Calculated properties

Compound  Symmetry  Functional  V/N [Å3/atom]  expt.
K2Sb2HfS6  P-3  MACE-MPA-0 (machine-learned potential)  28  -
InLiO  P4/mmm, tetragonal  DFT (LDA)  13  -
MgCdZnS3  C222_1, orthorhombic  PET-OMAD-S (machine-learned potential)  22  -
AlGaSbAs  Pmm2, orthorhombic  PET-OMat-S (machine-learned potential)  27  -
NiBr2  R-3m  DFT (LDA)  21  volume 24.21 Å³/atom (diffraction)
Cd3Ga2GeO8  Cm, monoclinic  MACE-MPA-0 (machine-learned potential)  13  -
PtCoCu2Al4  Pmm2, orthorhombic  DFT-PBE  13  -
alpha-TiPt  -  MEAM (force field)  16  TiPt (Pm-3m): volume 16.26 Å³/atom (diffraction)
RbC8  P6/mmm, hexagonal  DFT-PBE  14  -
Mg4Ni3  C2/m  PET-OMat-S (machine-learned potential)  16  -
ThNiIn  P-62m, hexagonal  DFT (r2SCAN)  21  -
ZnAsS  Pnma, orthorhombic  DFT (r2SCAN)  23  -
NiAl5  P2/m, monoclinic  EAM (force field)  15  -
zinc blende CdTe  -  PET-OMat-S+D3(BJ) (machine-learned potential)  35  volume 34.01 Å³/atom (diffraction)
MgSnZn4O6  Cm  DFT (LDA)  12  -
CoNi2SiGe5  Imm2, orthorhombic  DFT-PBE  15  -
Rb2AgSbI6  P4/mmm  LAK  46  -
ScInN2  P4/mmm, tetragonal  DFT (r2SCAN)  12  -
Sc2GaAlN4  Cm, monoclinic  SevenNet-l3i5 (machine-learned potential)  10  -
Bi2Sb6Se5STe6  Pm, monoclinic  PBE+D3(BJ)  29  -
Pt6SiGe3  C2/m  MACE-MPA-0 (machine-learned potential)  16  -
monoclinic Ga2O3  -  DFT (LDA)  10  volume 10.44 Å³/atom (273 K, diffraction)
NaLiH2  P4/mmm, tetragonal  PET-MAD-S 1.6+D3(BJ) (machine-learned potential)  11  -
Li3PS4  I-42m, tetragonal  PET-MAD-S 1.6 (machine-learned potential)  19  -